DFT results

Task: estimate the r2SCAN result for CsCu3S2 (space group P-3m1, #164).
Answer: net moment 0.00 μB/atom

Q: What does r2SCAN give for InY3 (space group P6_3/mmc, #194)?
A: The net moment is 0.45 μB/atom.

Q: What does r2SCAN+rVV10 give for NaSe5Sn4 (space group I4/m, #87)?
A: The net moment is 0.00 μB/atom.

Task: estimate the optB86b-vdW result for Bi2Pb3Se6 (space group R-3m, #166).
Answer: net moment 0.00 μB/atom

Task: estimate the r2SCAN result for KO7V3 (space group Pmmn, #59) (remark: the magnetic order is undecided).
Answer: net moment 0.00 μB/atom

Q: What does r2SCAN give for Pd3SrZn2 (space group P6/mmm, #191)?
A: The net moment is 0.00 μB/atom.

Task: estimate the r2SCAN+rVV10 result for Nb5Al (space group Cmmm).
Answer: net moment 0.00 μB/atom

Task: estimate the r2SCAN+rVV10 result for AgClO4Pb4 (space group P4/n, #85).
Answer: net moment 0.00 μB/atom

Q: What does r2SCAN give for Au3Ca2La (space group Cmmm, #65)?
A: The net moment is 0.00 μB/atom.

Task: estimate the r2SCAN result for Ca3CoRhO6 (space group R-3c) (remark: the magnetic order is undecided).
Answer: net moment 0.36 μB/atom
As measured, it has a saturation moment per atom of 0.3636 μB (in a saturating field, field-induced saturation magnetisation).

Task: estimate the r2SCAN result for Ca3Ir2O9 (space group R-3c, #167).
Answer: net moment 0.00 μB/atom

Task: estimate the r2SCAN+U result for Ni24O72Sr23Zn (space group Cm, #8).
Answer: net moment 0.00 μB/atom

Q: What does PBEsol give for CGaTa2 MAX phase?
A: The net moment is 0.00 μB/atom.

Q: What does r2SCAN give for Ge4La2Zr3 (space group P2_1/c, #14)?
A: The net moment is 0.10 μB/atom.

Q: What does r2SCAN give for Y2Zn3 (space group Cmmm, #65)?
A: The net moment is 0.00 μB/atom.

Task: estimate the r2SCAN+rVV10 result for monazite-type bismuth phosphate.
Answer: net moment 0.00 μB/atom